Computed values

SrYO2I in I4mm / DFT-HSE06 / E_form: -2.9 eV/atom
Zr4IrCu in P4/mmm / DFT (LDA) (remark: doubtful: it includes the strain energy of another functional's geometry) / E_form: -0.3 eV/atom
FrCsPtH2 in P4/mmm, m/n superlattice, m = 2, n = 2 / DFT-r2SCAN / E_form: -0.4 eV/atom
3R-MoSe2 in R3m / HSE06+D3(BJ) (remark: doubtful: it includes the strain energy of another functional's geometry) / E_form: -0.7 eV/atom; vs measured: MoSe2 (P63/mmc): formation enthalpy = -234.4 kJ/mol (298 K, fluorine combustion calorimetry)
TaRh in Pmma / DFT-r2SCAN / E_form: -0.5 eV/atom
MgSiAsP in P-4, 2 + 2 superlattice / DFT-HSE06 / E_form: -0.4 eV/atom
Hf2Zr4Pt3Rh3 in Pmmm, m/n superlattice, m = 1, n = 1 / PET-MAD-S 1.6 (machine-learned potential) / E_form: -1.1 eV/atom
MoRuSi in Pnma / WC (remark: doubtful: it includes the strain energy of another functional's geometry) / E_form: -0.4 eV/atom
Ta5V5Cu2 in Pmmm, m/n superlattice, m = 1, n = 1 / PET-OMAD-S (machine-learned potential) / E_form: 0.1 eV/atom
Sc2VPO8 in P2/c, m/n superlattice, m = 2, n = 2 / DFT-HSE06 / E_form: -3.1 eV/atom
CaC2-type BaO2 / MACE-MPA-0 (machine-learned potential) / E_form: -2.0 eV/atom; vs measured: formation enthalpy = -634.2 kJ/mol (298 K, Kubaschewski thermochemical tables)
MgZnSi in P42/mmc, m/n superlattice, m = 1, n = 1 / PET-OMat-S (machine-learned potential) / E_form: 0.0 eV/atom
Cr8InGa in P4/m, m/n superlattice, m = 1, n = 1 / PET-OMat-S (machine-learned potential) (remark: not the ground state) / E_form: 0.2 eV/atom
Ni4Si in Cmmm / WC (remark: doubtful: it includes the strain energy of another functional's geometry) / E_form: -0.2 eV/atom
NiPtAuZn in P4/mmm, 2 + 2 superlattice / AM05 (remark: doubtful: it includes the strain energy of another functional's geometry) / E_form: -0.2 eV/atom
YCo2Ge in Cmcm / SevenNet-0 (machine-learned potential) / E_form: -0.5 eV/atom